DFT results

Formula  Symmetry  Theory  Volume [Å³/atom]  measured
In<sub>2</sub>Mg<sub>2</sub>Rh  I4/mmm, no. 139  r²SCAN  20.2  -
Heusler Cu2HfAl  Fm-3m  r²SCAN  14.6  -
BaCaSn  Pnma, no. 62  r2SCAN+rVV10  37.5  -
AcPt  Pnma, no. 62  r²SCAN  27.8  -
NiP  Pbca  r²SCAN  12.5  volume = 12.72 Å³/atom (diffraction)
lanthanum manganite (LaMnO<sub>3</sub>)  Imma, no. 74  r²SCAN  12.0  LaMnO3 (Pnma): volume = 12.24 Å³/atom (298 K, diffraction)
InRu<sub>2</sub>Y<sub>2</sub>  P4/mbm, no. 127  r²SCAN  21.2  -
BaSn  Pm-3m  r2SCAN+rVV10  37.3  BaSn (Cmcm): volume = 38.53 Å³/atom (diffraction)
BiRbSn  P6<sub>3</sub>mc, no. 186  r2SCAN+rVV10  40.1  -
ClGeI<sub>2</sub>Tl  Cc, no. 9  r2SCAN+rVV10  35.6  -
TiReSi4  Cmmm  r²SCAN  13.3  -
L12 AlPt<sub>3</sub>  -  r2SCAN+rVV10  14.6  -
Rb3AuPb4H2  P-4m2  r2SCAN+rVV10  33.0  -
H<sub>2</sub>NZr<sub>2</sub>  P-3m1, no. 164  r2SCAN+rVV10  10.2  -
BaNiSb3  Pm-3m  r2SCAN+rVV10  27.3  -
Cs<sub>3</sub>SbSe<sub>3</sub>  P2<sub>1</sub>3, no. 198  r2SCAN+rVV10  41.9  volume = 42.44 Å³/atom (diffraction)
CuPtY<sub>2</sub>  Fm-3m, no. 225  r²SCAN  20.9  -
Ir<sub>5</sub>Li<sub>25</sub>Lu<sub>6</sub>  P4/mmm, no. 123  r²SCAN  19.9  -
N<sub>2</sub>PRb  I-42d, no. 122  r2SCAN+rVV10  13.0  -
orthorhombic bismuth metasilicate  Cmc2<sub>1</sub>, no. 36  r²SCAN  14.0  -
Ba7HfSn6O21  P4/mmm  HSE  14.1  -
KSScSe  R-3m, no. 166  r2SCAN+rVV10  24.1  -
Cd<sub>2</sub>MgP<sub>2</sub>  P-3m1, no. 164  r²SCAN  20.6  -
CsUVO6  Pbcm  r²SCAN  18.5  CsUVO6 (P21/c): volume = 17.35 Å³/atom (diffraction)
LuSSe<sub>2</sub>  Cmcm, no. 63  r²SCAN  21.7  -
AlLaSi<sub>2</sub>  P-3m1, no. 164  r²SCAN  21.7  volume = 21.80 Å³/atom (diffraction)
HgO<sub>3</sub>Zr  R-3c, no. 167  r²SCAN  13.3  -
silver aluminium sulfide (AgAlS<sub>2</sub>)  P3m1, no. 156  r2SCAN+rVV10  18.1  volume = 18.14 Å³/atom (diffraction)
B<sub>5</sub>CRb  Pm, no. 6  r²SCAN  10.4  -
AgAuRa  Pmmm, no. 47  r²SCAN  30.7  -
Nb<sub>8</sub>TiZr  R3m, no. 160  r²SCAN  18.4  -
PtTeSe  P-3m1  r2SCAN+D4  23.4  -